{"formula": "ferroelectric LiTaO3", "sg": "R3c", "case": "-4.5% (0001) biaxial strain", "xc": "HSE06@PBE", "theoretical band gap [eV]": 5.7, "experiment": "unstrained LiTaO3 (R3c): band gap = 4.7 eV"}
{"formula": "Si2GeSn", "sg": "P3m1", "xc": "PBE", "mean atomic volume [A^3/atom]": 25}
{"formula": "Gd3ReC7", "sg": "Cmcm", "xc": "PBE+U", "magnetic moment [μ_B/atom]": 1.9}
{"formula": "CoPdNi2Ge4", "sg": "Pm", "xc": "MACE-MPA-0 (machine-learned potential)", "remark": "without LO-TO splitting", "ω_max(Γ) [cm^-1]": 249}
{"formula": "Li2BiNbO6", "sg": "R-3", "xc": "PBEsol", "CBM effective mass [m_0]": 0.74}
{"formula": "rhombohedral Co2PF", "sg": "R-3m", "case": "P = 6 GPa", "xc": "PBEsol", "mean atomic volume [A^3/atom]": 10}
{"formula": "cubic LaB6", "sg": "Pm-3m", "xc": "PBEsol", "bulk elastic modulus [GPa]": 181, "experiment": "bulk modulus = 164 GPa (CaB6 type)"}
{"formula": "CsLuC2O6", "sg": "C2/c", "case": "+2% uniaxial strain along [100]", "xc": "r2SCAN", "longest center-to-vertex distance in the O coordination polyhedron [Å]": 1.290, "mean lateral strain ε_lat [%]": -0.595}
{"formula": "orthorhombic SiCN2H5BrCl2", "sg": "Pmm2", "xc": "rev-vdW-DF2", "harmonic mean of the directional hole effective masses [m_0]": 0.243}
{"formula": "monoclinic Sn2PbSi5", "sg": "Pm", "xc": "GFN1-xTB (tight binding)", "bulk elastic modulus [GPa]": 67}
{"formula": "MgZnO2", "sg": "P3m1", "xc": "HSE06@PBE", "theoretical band gap [eV]": 3.5, "experiment": "Mg0.5Zn0.5O (alloy): band gap = 4.5 eV (film)"}
{"formula": "HfZr2S6", "sg": "I4/mmm", "xc": "MACE-MPA-0 (machine-learned potential)", "E_f [eV atom⁻¹]": -1.3}
{"formula": "2H-ZnS", "case": "initialized in the wurtzite phase", "xc": "rVV10", "theoretical band gap [eV]": 2.1, "experiment": "band gap = 3.91 eV (2H, 2 K, gap at Gamma)"}
{"formula": "tetragonal ZrTi4N5", "sg": "I4/m", "xc": "PET-MAD-S 1.6 (machine-learned potential)", "mean atomic volume [A^3/atom]": 10}
{"formula": "orthorhombic MgZnSSe", "sg": "Pmm2", "case": "+2% uniaxial deformation along [001], cell otherwise fixed", "xc": "PBE", "remark": "without LO-TO splitting", "ω_max(Γ) [cm^-1]": 317}
{"formula": "rhombohedral TiNbO4", "sg": "R-3m", "xc": "MACE-MPA-0 (machine-learned potential)", "bulk elastic modulus [GPa]": 235}
{"formula": "hexagonal ScAuGe", "sg": "P63mc", "xc": "LDA", "mean atomic volume [A^3/atom]": 18, "experiment": "volume = 18.34 Å³/atom (diffraction)"}
{"formula": "rhombohedral Co2PtNi", "sg": "R3m", "xc": "EAM (force field)", "remark": "without LO-TO splitting", "ω_max(Γ) [cm^-1]": 297}
{"formula": "Bi2S3", "case": "nanosheet, in-plane strain: -2%, biaxial", "xc": "PBE0@PBE", "EA [eV]": 4.6}
{"formula": "trigonal Hg2SSe", "sg": "P3m1", "case": "-2.4% (0001) biaxial strain", "xc": "LDA", "mean atomic volume [A^3/atom]": 26}
{"formula": "P", "case": "nanosheet, uniaxial strain of +1.6% parallel to the shortest primitive vector", "xc": "RPBE", "E_strained − E_unstrained [meV per atom]": 2.725, "uniaxial stress as force per unit width (positive for tension) [N/m]": 1.370}
{"formula": "hexagonal GaBNSb", "sg": "P-6m2", "case": "P = 1 GPa", "xc": "PBE+D3(BJ)", "mean atomic volume [A^3/atom]": 19}
{"formula": "chalcopyrite MgSnAs2", "xc": "PET-OMat-S (machine-learned potential)", "mean atomic volume [A^3/atom]": 29}
{"formula": "cubic Cu2AuIn", "sg": "F-43m", "case": "P = 12 GPa", "xc": "PBEsol+D3(BJ)", "mean atomic volume [A^3/atom]": 14}
{"formula": "tetragonal Sr2ZrRuO6", "sg": "P4/mmm", "xc": "SevenNet-0 (machine-learned potential)", "remark": "without LO-TO splitting", "ω_max(Γ) [cm^-1]": 687}
{"formula": "tetragonal Sr2Ti2P2OF2", "sg": "I4/mmm", "xc": "PBEsol", "mean atomic volume [A^3/atom]": 17}
{"formula": "cubic CaV2O6", "sg": "Fm-3m", "case": "at the lattice parameters of CaTa2O6", "xc": "PBE", "avg. NN distance r_NN [Å]": 2.075, "mean V-site bond distance (CN = 6) [Å]": 1.984}
{"formula": "tetragonal Al4P2AsSb", "sg": "P-42m", "case": "-1.2% [110] uniaxial strain", "xc": "PBE", "mean lateral strain ε_lat [%]": 0.294}
{"formula": "monoclinic TaNbN2", "sg": "Cm", "xc": "r2SCAN", "average DOS within approximately ±0.4 eV of the Fermi level [states/eV per atom]": 0.372}
{"formula": "CuAu-ordered Ga2AsSb", "sg": "P-4m2", "xc": "PBEsol", "E_f [eV atom⁻¹]": -0.2}
{"formula": "GeSe", "case": "nanosheet, uniaxial strain of +2.4% parallel to the shortest primitive vector", "xc": "PBEsol", "lattice parameter along the a axis [Å]": 4.039, "length of lattice vector b [Å]": 3.983, "avg. NN distance r_NN [Å]": 2.497, "geometric thickness (center to center of the outermost atoms) [Å]": 2.651, "shortest bond length from Ge to its first coordination sphere [Å]": 2.497, "longest center-to-vertex distance in the Ge coordination polyhedron [Å]": 2.705}
{"formula": "Hf3ZrV2", "sg": "Fd-3m", "xc": "PBE", "E_f [eV atom⁻¹]": 0.1}